Simulation summary

Mn3MoNbP5 (space group P3m1) by r2SCAN+rVV10 → largest local moment 2.89 μ_B, magnetisation μ0M 0.18 T, magnitude of the spin polarization at the Fermi level 2 %, lowest energy among non-FM spin configurations, referenced to FM -16 meV per magnetic atom
AgFe4F14 (space group P21/m) by r2SCAN+U → largest local moment 4.07 μ_B, magnetisation μ0M 0.00 T, lowest energy among non-FM spin configurations, referenced to FM -123 meV per magnetic atom
Co3MgZn2 (space group P4/mmm) by DFT-r2SCAN → largest local moment 2.19 μ_B, magnetisation μ0M 0.00 T, magnitude of the spin polarization at the Fermi level 0.00 %, lowest energy among non-FM spin configurations, referenced to FM -4 meV per magnetic atom
CrO6Sn2 (space group P-31m) by r2SCAN+U+rVV10 → largest local moment 2.12 μ_B, magnetisation μ0M 0.24 T, magnitude of the spin polarization at the Fermi level 100 %, lowest energy among non-FM spin configurations, referenced to FM 36 meV per magnetic atom
Au5SrTi3 (space group P2_1/m) by DFT-r2SCAN → largest local moment 0.94 μ_B, magnetisation μ0M 0.00 T, magnitude of the spin polarization at the Fermi level 0.00 %, lowest energy among non-FM spin configurations, referenced to FM -9 meV per magnetic atom
Cr7Ge (space group Im-3m) by DFT-r2SCAN → largest local moment 2.66 μ_B, magnetisation μ0M 0.24 T, magnitude of the spin polarization at the Fermi level 50 %
Ir2WTe6 (space group Cm) by r2SCAN+rVV10 (remark: the magnetic order is undecided) → largest local moment 0.67 μ_B, magnetisation μ0M 0.00 T, magnitude of the spin polarization at the Fermi level 0.00 %, lowest energy among non-FM spin configurations, referenced to FM -1 meV per magnetic atom
O4RuTi (space group P2_1/c) by DFT-r2SCAN → largest local moment 0.91 μ_B, magnetisation μ0M 0.00 T, magnitude of the spin polarization at the Fermi level 0.00 %
N5NbNiTi2 (space group C2/m) by DFT-r2SCAN → largest local moment 1.44 μ_B, lowest energy among non-FM spin configurations, referenced to FM -21.1 meV per magnetic atom
C2Co3Cr6NiSi2 (space group Pmm2) by DFT-r2SCAN → largest local moment 2.27 μ_B, magnetisation μ0M 0.35 T, magnitude of the spin polarization at the Fermi level 24 %, lowest energy among non-FM spin configurations, referenced to FM -85 meV per magnetic atom
cobalt monocarbide (space group Cmcm) by r2SCAN+rVV10 → largest local moment 1.79 μ_B, magnetisation μ0M 0.00 T, magnitude of the spin polarization at the Fermi level 0.00 %, lowest energy among non-FM spin configurations, referenced to FM -50 meV per magnetic atom
CuFeGa (space group P6_3/mmc) by DFT-r2SCAN → largest local moment 2.82 μ_B, magnetisation μ0M 0.00 T, magnitude of the spin polarization at the Fermi level 0.00 %, lowest energy among non-FM spin configurations, referenced to FM -66 meV per magnetic atom
Co8Cu11Ni6Pd3 (space group P4/mmm) by DFT-r2SCAN (remark: the magnetic order is undecided) → largest local moment 2.00 μ_B, magnetisation μ0M 0.68 T, magnitude of the spin polarization at the Fermi level 50 %, lowest energy among non-FM spin configurations, referenced to FM 0.0 meV per magnetic atom
CoFe10Mg4O20 (space group I4_1/a) by r2SCAN+U → largest local moment 4.03 μ_B, magnetisation μ0M 1.44 T, lowest energy among non-FM spin configurations, referenced to FM -25 meV per magnetic atom
Ag4O5Ru (space group P-1) by DFT-r2SCAN → largest local moment 1.29 μ_B, magnetisation μ0M 0.00 T, lowest energy among non-FM spin configurations, referenced to FM -42.6 meV per magnetic atom
Co3N5W (space group P31m) by DFT-r2SCAN → largest local moment 1.07 μ_B, magnetisation μ0M 0.00 T, magnitude of the spin polarization at the Fermi level 0.00 %, lowest energy among non-FM spin configurations, referenced to FM -16 meV per magnetic atom
As8Mn7Ni8Ta (space group Pmm2) by DFT-r2SCAN → largest local moment 3.89 μ_B, magnetisation μ0M 0.97 T, magnitude of the spin polarization at the Fermi level 100 %, lowest energy among non-FM spin configurations, referenced to FM 23 meV per magnetic atom
BiMnSi2 (space group P1) by r2SCAN+rVV10 → largest local moment 1.52 μ_B, magnetisation μ0M 0.01 T, magnitude of the spin polarization at the Fermi level 17 %
MnRu2Tc2V3 (space group Fmmm) by r2SCAN+rVV10 → largest local moment 3.33 μ_B, magnetisation μ0M 0.39 T, magnitude of the spin polarization at the Fermi level 37 %, lowest energy among non-FM spin configurations, referenced to FM 144.4 meV per magnetic atom
InOTi (space group P1) by DFT-r2SCAN → largest local moment 0.69 μ_B, magnetisation μ0M 0.00 T, magnitude of the spin polarization at the Fermi level 0.00 %
CoFe6IrPt (space group P-3m1) by DFT-r2SCAN → largest local moment 3.20 μ_B, magnetisation μ0M 2.16 T, magnitude of the spin polarization at the Fermi level 43 %, lowest energy among non-FM spin configurations, referenced to FM 85 meV per magnetic atom
As5Cu2KLiMn5 (space group P-4m2) by DFT-r2SCAN → largest local moment 3.94 μ_B, magnetisation μ0M 0.00 T, magnitude of the spin polarization at the Fermi level 0.00 %, lowest energy among non-FM spin configurations, referenced to FM -334 meV per magnetic atom
O5RuZn3 (space group Pmm2) by DFT-r2SCAN → largest local moment 0.92 μ_B, magnetisation μ0M 0.00 T, magnitude of the spin polarization at the Fermi level 13 %
Pa5SSe4 (space group R-3m) by DFT-r2SCAN → largest local moment 1.14 μ_B, magnetisation μ0M 0.01 T, magnitude of the spin polarization at the Fermi level 16 %
Mo2S4Ti (space group C2/m) by DFT-r2SCAN → largest local moment 0.95 μ_B, magnetisation μ0M 0.00 T, magnitude of the spin polarization at the Fermi level 0.00 %, lowest energy among non-FM spin configurations, referenced to FM -23 meV per magnetic atom
Ni4N (space group Pm-3m) by DFT-r2SCAN → largest local moment 1.00 μ_B, magnetisation μ0M 0.19 T, magnitude of the spin polarization at the Fermi level 42 %, lowest energy among non-FM spin configurations, referenced to FM -21.4 meV per magnetic atom
Fe2Al2Si3 (space group C2/m) by DFT-r2SCAN (remark: the magnetic order is undecided) → largest local moment 0.33 μ_B, magnetisation μ0M 0.00 T, magnitude of the spin polarization at the Fermi level 0.00 %, lowest energy among non-FM spin configurations, referenced to FM -2 meV per magnetic atom
K4MgTe9Ti4 (space group P3m1) by DFT-r2SCAN (remark: the magnetic order is undecided) → largest local moment 0.97 μ_B, magnetisation μ0M 0.08 T, lowest energy among non-FM spin configurations, referenced to FM 0.0 meV per magnetic atom
mullite-type Bi2Fe4O9 by r2SCAN+U → largest local moment 3.95 μ_B, magnetisation μ0M 0.00 T, lowest energy among non-FM spin configurations, referenced to FM -191 meV per magnetic atom [measured: ordered moment = 3.73 μB (single crystal, for Fe, 15 K, single-crystal neutron diffraction)]
manganese aluminum (space group I4_1/amd) by DFT-r2SCAN → largest local moment 3.17 μ_B, magnetisation μ0M 1.26 T, magnitude of the spin polarization at the Fermi level 36 %, lowest energy among non-FM spin configurations, referenced to FM 42.3 meV per magnetic atom [measured: MnAl (L1_0, P4/mmm): saturation magnetisation = 0.704 T; MnAl (τ, P4/mmm): ordered moment = 1.94 μB (for Mn)]
Al2Mn (space group Immm) by DFT-r2SCAN → largest local moment 3.02 μ_B, magnetisation μ0M 0.00 T, magnitude of the spin polarization at the Fermi level 0.00 %, lowest energy among non-FM spin configurations, referenced to FM -124 meV per magnetic atom
ε-iron(III) oxyhydroxide by r2SCAN+U → largest local moment 3.91 μ_B, magnetisation μ0M 0.00 T, lowest energy among non-FM spin configurations, referenced to FM -192 meV per magnetic atom [measured: FeO(OH) (Pnma): ordered moment = 3.8 μB (powder, for Fe, quoted from Bocquet and Kennedy); FeO(OH) (goethite, Pnma): saturation magnetisation = 0.0025 T (weak moment from uncompensated spins at vacancies)]